Calculated properties

Within rigid-ion Morse (force field), TiSi2O6 (C222) (remark: without LO-TO splitting) is found to have a highest Γ-point phonon frequency of 1065 cm-1. Mn3FeSi4 (R3) was studied in DFT-LDA, where its calculated bandgap equals 0.00 eV. Within r2SCAN+rVV10, WMo7Ir5Pt3 (Pm) (+2% uniaxial strain along [001], other dimensions held) is found to have a calculated bandgap of 0.00 eV. Within DFT-LDA, Ga5AlN6 (R3) (biaxially strained by -2.4% in the (0001) plane, cell otherwise fixed) is found to have a hole conductivity effective mass (directional harmonic mean) of 0.538 mₑ. LaCu3Pt2 (P6/mmm) ([1-100] axis strained uniaxially by +1.6%) was studied in DFT (PBEsol), where its density of states within about 0.2 eV of the Fermi energy equals 0.279 states/eV per atom, its energy relative to the unstrained structure equals 1.731 meV/atom and its σ (uniaxial, tension positive) equals 2.219 GPa. Within PET-OMat-S (machine-learned potential), cubic BaZrO3 (Pm-3m) (under uniaxial strain of +1% in the [111] direction, other dimensions fixed) is found to have an energy relative to the unstrained structure of 1.257 meV/atom and a σ (uniaxial, tension positive) of 2.586 GPa. A sheet of Mo2ReS3Se3 was studied in LDA+SOC, where its calculated bandgap equals 0.00 eV. Within DFT (PBEsol), LaHfNO2 (Pmma) (remark: without LO-TO splitting) is found to have a highest Γ-point phonon frequency of 898 cm-1. Within PBE+U, La2MnPtO6 (P2_1/c) is found to have a heat of formation of -2.72 eV/atom. Ge3SiO8 (P2/m) ([001] axis strained uniaxially by +0.8%) was studied in rigid-ion Morse (force field), where its cell volume per atom equals 9.2 Å3/atom. Within DFT (PBEsol), IrO2 (P4_2/mnm) (biaxially strained by +0.75% in the (001) plane) is found to have a density of states within about 0.2 eV of the Fermi energy of 0.488 states/eV per atom, an energy relative to the unstrained structure of 1.545 meV/atom and a mean in-plane normal stress in the tension-positive convention of 3.395 GPa. Within MACE-MPA-0 (machine-learned potential), Cr2O3 (R-3c) is found to have a cell volume per atom of 10.3 Å3/atom. Experiment gives it a volume of 9.65 Å³/atom (diffraction). calcite-type GaBO3 (biaxially strained by +3% in the (0001) plane) was studied in DFT (PBE), where its electron band mass equals 0.48 mₑ. Within MACE-MPA-0 (machine-learned potential), YInGa2O6 (R3) is found to have a heat of formation of -2.30 eV/atom. Within WC, α-quartz SiO2 ([1-100] axis strained uniaxially by +3%) is found to have a softest optical mode frequency at q = 0 (negative if unstable) of 117.2 cm-1. Within PBE+D3(BJ), HfSeTe (P21/m) is found to have a density of states within about 0.4 eV of the Fermi energy of 0.197 states/eV per atom and a configurational energy (P3m1 ordering taken as zero) of 6.549 meV/atom.